Q: What does GGA-PBEsol give for orthorhombic NiPt₃Co₂Fe₆ (space group Amm2) (ε_biax = +2.25% in the (100) plane)?
A: The magnetic moment is 1.77 μB per atom.

Task: estimate the r2SCAN-L result for MnNi5Cu2 (space group I4/mmm) (at 12 GPa).
Answer: magnetic moment 0.72 μB per atom

Q: What does r²SCAN give for IrRh3Al12 (space group Imm2)?
A: The density of states within about 0.4 eV of the Fermi level is 0.188 states/eV per atom.

Task: estimate the TM result for rhombohedral VGaMg₂O₆ (space group R3).
Answer: electron effective mass 1.31 electron masses

Q: What does HSE give for monoclinic CuNpSe₂ (space group P2₁/c)?
A: The magnetic moment is 1.00 μB per atom.

Task: estimate the DFT-LDA result for trigonal Zn₄Cd₂SeTe₅ (space group P3m1) (remark: doubtful: the gap is so narrow that the bands may be inverted).
Answer: hole mass (harmonic mean over directions) 0.158 m_e

Task: estimate the MACE-MPA-0 (machine-learned potential) result for trigonal CuBaSeO₆ (space group P312).
Answer: shear modulus (Hill average) 26.06 GPa, Young's modulus (Hill average) 70.26 GPa, elastic constant C11 139.0 GPa, elastic constant C12 64.20 GPa, elastic constant C13 49.08 GPa and elastic constant C33 103.6 GPa

Task: estimate the r2SCAN+D3(BJ) result for AlGa3Te3Se (space group Cm).
Answer: volume 28.9 Å³ per atom

Q: What does r²SCAN give for cubic Mg₅La (space group F4̄3m)?
A: The formation energy is -0.03 eV per atom.

Task: estimate the PET-MAD-S 1.6 (machine-learned potential) result for Sn3SeTe2 (space group I4/mmm) (+0.5% uniaxial strain along [001]).
Answer: energy relative to the unstrained cell 0.251 meV/atom and uniaxial stress, positive in tension 0.509 GPa

Task: estimate the HLE16 result for tetragonal In₂Al₃AuSe₈ (space group P4̄) (lattice fixed to that of AgAl₃In₂Se₈).
Answer: electron effective mass 0.30 electron masses

Task: estimate the r²SCAN result for ScGaB2O6 (space group R-3).
Answer: hole mass (harmonic mean over directions) 2.083 m_e, shear modulus (Hill average) 100.5 GPa, Young's modulus (Hill average) 257.2 GPa, elastic constant C11 401.2 GPa and elastic constant C12 146.7 GPa

Q: What does LC-ωPBE give for TiS3 (space group P21/m) (+1.8% shear strain between [100] and [010])?
A: The calculated smallest direct gap is 5.832 eV.
As measured, TiS3 (P21/m) has an optical gap of 1.07 eV (at an unstated temperature, from the photocurrent's spectrum, on interconnected ribbons).

Task: estimate the optB88-vdW result for trigonal MoTa₃N₂ (space group P3m1) (ε_biax = +1.5% in the (0001) plane).
Answer: density of states within about 0.2 eV of the Fermi level 0.531 states/eV per atom

Task: estimate the GGA-PBEsol result for double perovskite NbAlSr₂O₆ (ε_biax = +2.25% in the (111) plane).
Answer: energy relative to the unstrained cell 13.48 meV/atom and mean in-plane stress, positive in tension 7.947 GPa

Task: estimate the PET-OMat-S (machine-learned potential) result for tetragonal Cd₂SnPb₂Se₅ (space group I4mm).
Answer: formation energy -0.48 eV per atom

Task: estimate the r²SCAN result for hexagonal NiMn₅ (space group P6̄2m).
Answer: lattice constant a 4.275 Å, lattice constant c 3.923 Å, density 8.916 g/cm³ and mean distance to the nearest neighbour 2.424 Å

Q: What does SCAN+rVV10 give for tetragonal MnRbS₂ (space group I4̄m2) (lattice fixed to that of RbMnSe₂)?
A: The magnetic moment is 1.00 μB per atom.

Q: What does r²SCAN give for trigonal PbLi₂F₆ (space group P321)?
A: The lowest optical phonon at the zone centre (negative if imaginary) is 45.70 cm⁻¹, the mean electronic relative permittivity is 2.364, the long-wavelength refractive index (mean over directions) is 1.538 and the birefringence (extraordinary less ordinary index) is -0.040.

Task: estimate the PET-MAD-S 1.6 (machine-learned potential) result for Cu6Pb (space group R-3m).
Answer: volume 14.0 Å³ per atom

Q: What does r2SCAN+D3(BJ) give for beta-PbO (space group Pbcm)?
A: The lattice constant a is 5.937 Å, the lattice constant b is 5.531 Å, the lattice constant c is 4.723 Å, the density is 9.561 g/cm³ and the mean distance to the nearest neighbour is 2.233 Å.
When PbO (Pbcm) is measured, a = 5.893, b = 5.49, c = 4.753 Å (orthorhombic beta, powder, 295 K, Pbcm setting, neutron diffraction, on the paper's own axes) and the density is 9.641 g/cm³ (massicot (β), X-ray density).

Q: What does HSE12s give for orthorhombic AlMn₂CrB₄ (space group Pmmm) (remark: without LO-TO splitting)?
A: The highest zone-center phonon is 927 cm⁻¹.

Task: estimate the MACE-MPA-0+D3(BJ) (machine-learned potential) result for hexagonal AlGaSe₂ (space group P6̄m2) (ε_biax = -2% in the (0001) plane).
Answer: volume 24.0 Å³ per atom

Q: What does HSE give for SrMg4O5 (space group C2/m)?
A: The calculated smallest direct gap is 5.017 eV.